Simulation summary

formula, space group, system, functional, volume [A^3/atom], expt.
CdAu3, Fm-3m, -, GGA-PBEsol, 17.8, CdAu3 (P4/mmm): volume = 17.46 Å³/atom (diffraction)
Ga2PSb, R3m, -, GGA-PBEsol, 24.2, -
LaSb2FeO6, R3, at 2.5 GPa, GGA-PBEsol, 13.8, -
Al6MoTi, P4/mmm, -3.6% biaxial strain in the (001) plane, LDA, 13.9, -
dimolybdenum nitride, R-3m, -, GGA-PBE, 12.1, Mo2N (I41/amd): volume = 11.76 Å³/atom (diffraction)
ordered Mg0.375Zn0.625O, P3m1, P3m1 order with 12% unlike pairs, rigid-ion Morse (force field), 11.8, -
B2PN, P-4m2, -, GFN1-xTB (tight binding), 8.9, -
Nb2Pb4O9, P-3m1, at 4 GPa, SevenNet-0 (machine-learned potential), 15.8, -